Simulation summary

PET-OMAD-S (machine-learned potential) predicts that tetragonal B2 N1 P1 (P-4m2, tetragonal) has a single-crystal elastic constant C44 of 229.2 GPa, a Poisson's ratio νH in the Hill approximation of 0.171, a Vickers hardness HV from an empirical formula of 28.47 GPa, a longitudinal sound velocity vl (polycrystalline) of 12.19 km/s, a polycrystalline shear wave velocity of 7.682 km/s and a Debye temperature from elastic wave velocities of 1226 K.

r2SCAN+SOC gives bcc Sb a density of states at the Fermi energy of 0.572 states/eV per atom and an avg. Fermi velocity vF of 14.34 10⁵ m/s.

PBEsol predicts that a sheet of CoNi2Cl6 has an ionization potential of 6.19 eV.

PBE predicts that tetragonal La1 Nb1 O4 (I4₁/a, tetragonal) (remark: doubtful) has a harmonic average of the effective mass of holes over crystal directions of 2.224 m₀.

r²SCAN gives cubic Br6 Se1 Tl2 (Fm-3m, cubic) (remark: doubtful) a harmonic average of the effective mass of holes over crystal directions of 1.154 m₀.

LDA predicts that cubic Mn1 Si1 (Pm-3m, cubic) has a ΔEf of -0.48 eV atom⁻¹. When Mn1 Si1 (P213) is measured, the formation enthalpy is -58.8 kJ/mol (298 K).

LDA predicts that NiAs-type MnTe (remark: not the ground state; doubtful: it includes the strain energy of another functional's geometry) has a ΔEf of 0.26 eV atom⁻¹. In the lab, it shows a formation enthalpy of -26.6 kcal/mol, or -0.577 eV/atom (298 K, calorimetry).

PBE gives Cu2InGaSe4 (I-42m) (+0.75% uniaxial strain along [001]) a unit-cell parameter a of 5.771 Å, a lattice parameter c of 11.59 Å, a calculated density of 5.402 g/cc, a ⟨dNN⟩ of 2.473 Å, a min. In–1NN distance of 2.652 Å and a maximum first-shell In–neighbour separation r_max of 2.652 Å.

CHGNet 0.3.0 (machine-learned potential) predicts that CuAu-I ordered InGaAs₂ (remark: without LO-TO splitting) has a top zone-centre optical mode of 169 1/cm.

HSE06@PBE gives trigonal Ga2 Se1 Te1 (P3m1, trigonal) (-0.8% biaxial strain parallel to (0001)) a calculated band-gap energy of 1.15 eV. As measured, GaTe0.5Se0.5 (alloy, monoclinic, C2/m) has a band gap of 1.8 eV (nanostructure, photoluminescence).

rev-vdW-DF2 gives hexagonal B2 In1 N3 (P6₃/mcm, hexagonal) a ΔEf of -0.57 eV atom⁻¹.

PBEsol gives tetragonal Ge1 Ir1 Ru1 Si1 (P4mm, tetragonal) a ΔEf of -0.37 eV atom⁻¹.

PET-OMAD-S (machine-learned potential) gives AgAu3S2 (C2/m) a ΔEf of 0.13 eV atom⁻¹.

r²SCAN predicts that δ-MoN (P6₃mc, hexagonal) (-3% [1-100] uniaxial strain, lateral dimensions fixed) (remark: doubtful: the cells may differ in a second way, such as a distortion that only some of them made, so their differences needn't come from the stated change) has a DOS within ~0.4 eV of EF of 0.385 states/eV per atom, a strain energy of 15.50 meV atom⁻¹ and a uniaxial stress (+ tensile, − compressive) of -19.17 GPa.

PBE predicts that orthorhombic Cr4 Si5 Zr2 (Ibam, orthorhombic) has a largest on-site spin moment of 0.000 μB.

PBE predicts that Hg4S3Se (P3m1) (remark: doubtful) has a ΔEf of -0.20 eV atom⁻¹.